Calculated properties

With r2SCAN, we obtain for Mn substituting for Mo in TiTaWMo [F-43m] (1 in 8) a substitution energy of 0.40 eV.
Calculations on a cobalt dopant on a titanium site (Co_Ti) in rutile (O2Ti) (1 of 16 replaced) with HSE06 yield a calculated gap between filled and empty levels of 1.079 eV, a net spin moment of the cell of 1 μB and a largest spin moment on one atom of 1.276 μB.
With HSE12s, we obtain for a (11-20)-oriented surface of InNbS2 [P-6m2, no. 187] (slab thickness = 8.2 Å) a work function of 4.15 eV.
With HISS, we obtain for a (11-20)-oriented surface of Pd7Pt2 [P-31m, no. 162] (slab thickness = 7.1 Å) a calculated band gap of 0.00 eV.
With SevenNet-0 (machine-learned potential), we obtain for a neutral oxygen vacancy defect (v_O) (site 1 of 4) in Ir2La5O12 [C2/m, no. 12] (vs. pure elements, 38 atoms/cell) a defect formation energy of 2.60 eV.
With HSE12s, we obtain for a (001) film of In2Se (about 9 Å thick, with silver in place of the outermost indium) (remark: doubtful) a work function of 4.74 eV.
With PBEsol, we obtain for L10 CoPt a lattice constant a of 2.658 Å and a lattice constant c of 3.666 Å. As measured, it has a = 2.691, c = 3.684 Å (diffraction).
Calculations on an aluminum dopant on a gallium site (Al_Ga) in Ga2La5Ru3 [I213, no. 199] (1 of 8 replaced) with HSE06 yield a calculated gap between filled and empty levels of 0.000 eV.
With PBEsol, we obtain for a neutral zinc vacancy defect (v_Zn) in AlCu2Se4Zn [I-42m, no. 121] (32-site supercell) a density of states within about 0.4 eV of the Fermi level of 0.563 states/eV per atom.
With BEEF-vdW, we obtain for a neutral scandium vacancy defect (v_Sc) (site 2 of 3) in Cu4Sc3Y [P4/mmm, no. 123] (32-site supercell) a density of states within about 0.4 eV of the Fermi level of 0.817 states/eV per atom.
Calculations on a neutral ytterbium vacancy defect (v_Yb) in H6RuYb2 [Fm-3m, no. 225] (36-site supercell) with DD-PBE0 (remark: 4f levels left out; 4f moments left out) yield a calculated widest gap near the Fermi level of 2.034 eV, a calculated gap between filled and empty levels of 0.000 eV, a net spin moment of the cell of 2 μB and a largest spin moment on one atom of 0.442 μB.
With MACE-MPA-0 (machine-learned potential), we obtain for Al3Co2PtZr3 [P-62m, no. 189] a volume of 16.5 Å³/atom.
With r2SCAN, we obtain for La3RhAl3Ge2 [P-62m] a lattice constant a of 7.298 Å, a lattice constant c of 4.403 Å, a density of 6.098 g/cm³, a mean distance to the nearest neighbour of 2.859 Å and a shortest distance between two atoms of 2.718 Å.
With MEAM (force field), we obtain for the (100) surface of Ti2Pd3 [Cmcm] (21.1 Å film) (remark: doubtful) a surface energy of 2.04 J/m2.
Calculations on Bi2GeLa6Te3 [C2/m, no. 12] with r2SCAN+rVV10 yield a density of states within about 0.4 eV of the Fermi level of 0.373 states/eV per atom.
With HSE06, we obtain for the (100) surface of Hf4Rh3Zn [I4/mmm] (9.2 Å film) a work function of 4.07 eV.